First-principles data

Task: estimate the RPBE result for CsCl-type MnZn.
Answer: mean density of states in a window of roughly ±0.4 eV centred on E_F 0.551 states/eV per atom and highest spin moment of any atom 3.732 μ_B
When Mn0.50Zn0.50 (alloy, β1, CsCl type, Pm-3m) is measured, the ordered moment is 3.4 μB (for Mn, canted, total Mn moment, neutron diffraction).

Q: What does PBE+D3 give for Mg2SSe (R3m)?
A: The bulk modulus B is 53 GPa.

Q: What does r2SCAN give for cubic Ti₄Co₇Ge₆ (Im3̄m, no. 229) (external pressure of 6 GPa)?
A: The mean density of states in a window of roughly ±0.4 eV centred on E_F is 0.512 states/eV per atom.

Task: estimate the PBE result for monoclinic ordered Mg₀.₅Zn₀.₅SiN₂ (Pc, no. 7) ((001)-plane biaxial strain: -1%).
Answer: volume 11 Å³/atom

Q: What does MACE-MPA-0 (machine-learned potential) give for triclinic Hf₃SnO₈ (P1̄, no. 2)?
A: The energy relative to the ordered C222 structure is -3.301 meV per atom.

Q: What does GFN1-xTB (tight binding) give for NaCl-type gallium nitride?
A: The volume is 11 Å³/atom.
In experiments on GaN (P63mc), the volume is 11.52 Å³/atom (diffraction).

Task: estimate the PBEsol result for rhombohedral Nb₂Si₃C₅ (R3m, no. 160) (uniaxial strain ε = -2% along [0001]).
Answer: calculated VBM–CBM gap 0.0 eV

Q: What does PET-OMat-S (machine-learned potential) give for PtCoOSe (R3m)?
A: The volume is 15 Å³/atom.

Q: What does PBEsol give for tetragonal tin disulfide (I4/m, no. 87) (uniaxial strain ε = -1.5% along [001])?
A: The length of lattice vector a is 13.18 Å, the c-axis lattice parameter is 3.661 Å, the crystallographic density D_x is 3.817 g/cm³, the average nearest-neighbor distance ⟨d_NN⟩ is 2.515 Å, the shortest center-to-vertex distance in the S coordination polyhedron is 2.494 Å and the distance from S to its farthest first-shell neighbor is 2.659 Å.
Measurements on unstrained SnS2 (α) find a density of 4.5 g/cm³.

Task: estimate the PW91 result for BaSnCO (P3m1) (on the lattice of BaGeCO).
Answer: calculated minimum direct band gap 1.034 eV

Task: estimate the r2SCAN result for rhombohedral ScGa₂AlO₆ (R3, no. 146).
Answer: calculated VBM–CBM gap 4.5 eV

Task: estimate the LDA result for ZnInAl (P4mm).
Answer: mean density of states in a window of roughly ±0.2 eV centred on E_F 0.351 states/eV per atom

Task: estimate the r2SCAN result for rhombohedral Ag₂Nb₂O₃Se₃ (R3, no. 146) (external pressure of 4 GPa).
Answer: mean density of states in a window of roughly ±0.2 eV centred on E_F 0.362 states/eV per atom

Q: What does GW (G₀W₀@LDA) give for rhombohedral cesium germanium chloride (uniaxial strain ε = -0.75% along [11̄00])?
A: The calculated VBM–CBM gap is 3.7 eV.

Task: estimate the SevenNet-l3i5 (machine-learned potential) result for orthorhombic NbV₂W₃ (Cmmm, no. 65).
Answer: volume 16 Å³/atom

Task: estimate the PBEsol result for hexagonal tricobalt nitride (remark: doubtful).
Answer: crystallographic density D_x 8.588 g/cm³
In the lab, Co3N (hexagonal close-packed) shows a density of 7.92 g/cm³.

Q: What does CHGNet 0.3.0 (machine-learned potential) give for PbSb2O6-type calcium metaantimonate ((101̄0)-plane biaxial strain: +1.6%)?
A: The volume is 14 Å³/atom.
In the lab, unstrained CaSb2O6 (P-31m) shows a volume of 13.27 Å³/atom (294 K, diffraction).

Task: estimate the MS2 result for orthorhombic CoZrH₃ (Cmcm, no. 63) (FM state).
Answer: mean density of states in a window of roughly ±0.2 eV centred on E_F 0.334 states/eV per atom and electron spin polarization in an energy window around E_F -59.12 %

Q: What does r2SCAN give for cubic dicalcium germanide?
A: The Poisson's ratio (Voigt–Reuss–Hill average) is 0.214, the aggregate compressional wave velocity V_P is 5.190 km/s, the v_t (polycrystal) is 3.131 km/s and the Debye temperature from elastic wave velocities is 329.0 K.

Task: estimate the PBE result for orthorhombic TaW₂ (Fmmm, no. 69).
Answer: mean density of states in a window of roughly ±0.2 eV centred on E_F 0.446 states/eV per atom and ⟨v_F⟩ 7.710 10⁵ m/s

Q: What does AM05 give for hexagonal CaCdPb (P6̄2m, no. 189)?
A: The mean density of states in a window of roughly ±0.2 eV centred on E_F is 0.200 states/eV per atom.

Task: estimate the r2SCAN result for CoTiF6 (Fm-3m) (-4.5% biaxial strain in the (001) plane, other dimensions held) (remark: not the ground state).
Answer: net magnetic moment μ 0.4 μB per atom

Q: What does rev-vdW-DF2 give for Zn4SSe3 (Pmm2)?
A: The mean density of states in a window of roughly ±0.2 eV centred on E_F is 0.163 states/eV per atom.

Q: What does PBE give for rhombohedral TiTaC₂ (R3̄m, no. 166) ((0001)-plane biaxial strain: +0.5%)?
A: The mean density of states in a window of roughly ±0.2 eV centred on E_F is 0.296 states/eV per atom and the ⟨v_F⟩ is 6.738 10⁵ m/s.